Calculated properties

Formula; Symmetry; Theory; Volume per atom [Å^3/atom]; experiment
SrHfO2F2; No. 160; DFT-PBE; 13.5; -
ordered CdS0.5Se0.5; No. 123; DFT-PBEsol; 21.1; -
NiAgIn4; No. 97; DFT-PBE; 21.1; -
beta-V2O5; No. 11; PET-OMAD-S+D3(BJ) (machine-learned potential); 10.9; V2O5 (Pmmn): volume 12.91 Å³/atom (diffraction)
wurtzite AlP; P63mc; PBE+D3; 20.9; -
PdPtTe2; P21/m; DFT-PBEsol; 22.2; -
cubic K3Bi; No. 225; PBE+D3; 39.9; K3Bi (P63/mmc): volume 45.17 Å³/atom (diffraction)
Ta2HfC3; No. 139; PET-OMat-S (machine-learned potential); 11.6; -